DFT-PBEsol run on Rb₂HfF₆ in P-3m1 (remark: without LO-TO splitting) finished: highest Γ-point phonon frequency = 579 cm⁻¹
PET-OMAD-S (machine-learned potential) run on Y₂CuSn in P4/mmm, at the lattice parameters of Y₂AgSn (remark: without LO-TO splitting) finished: highest Γ-point phonon frequency = 181 cm⁻¹
rMGGAC run on BaCdH₂O₂At₂ in Cm finished: conduction-band effective mass = 0.36 m_0
DFT (r2SCAN) run on AgGaSe₂ in P4₂/m finished: volume = 31.2 Å³/atom; vs expt.: AgGaSe2 (I-42d): volume 24.26 Å³/atom (diffraction)
hybrid DFT (HSE06) run on TaNi₅ in F-43m finished: volume = 11.5 Å³/atom
PET-MAD-S 1.6+D3(BJ) (machine-learned potential) run on WMoS₃Se in P3m1 finished: lowest ω_opt(Γ) (< 0 if imaginary) = 31.01 cm⁻¹
DFT-PBEsol run on Ag4ICl3 in Pm-3m finished: volume = 22.1 Å³/atom
DFT-PBEsol run on RuPt₂Ag in P4/mmm (remark: without LO-TO splitting) finished: highest Γ-point phonon frequency = 233 cm⁻¹
DFT (r2SCAN) run on Mg3CdO4 in P-43m finished: calculated Eg = 2.62 eV
DFT-PBEsol run on K₂ZrH₆ in P-62m finished: bulk modulus B = 38 GPa
DFT-PBEsol run on CaZnSn in P63mc, at 1.5 GPa finished: average DOS within approximately ±0.2 eV of the Fermi level = 0.120 states/eV per atom
DFT (LDA) run on ZnAlBS4 in I-4 finished: conduction-band effective mass = 0.77 m_0
DFT (r2SCAN) run on ScGa₆AlN₈ in P-42m (remark: doubtful) finished: hole effective mass (harmonic mean over directions) = 0.664 m_0
DFT (LDA) run on rock-salt BaO in Fm-3m, -1.2% biaxial strain in the (001) plane finished: ε(0) = 127.7; vs expt.: unstrained BaO (Fm-3m): static permittivity 34 (dielectric measurement up to radio frequencies)
PET-OMAD-S (machine-learned potential) run on Y2PtSi in Amm2 finished: lowest ω_opt(Γ) (< 0 if imaginary) = 104.2 cm⁻¹
SCAN+rVV10 run on HfTe₂ in R-3m finished: average DOS within approximately ±0.2 eV of the Fermi level = 0.211 states/eV per atom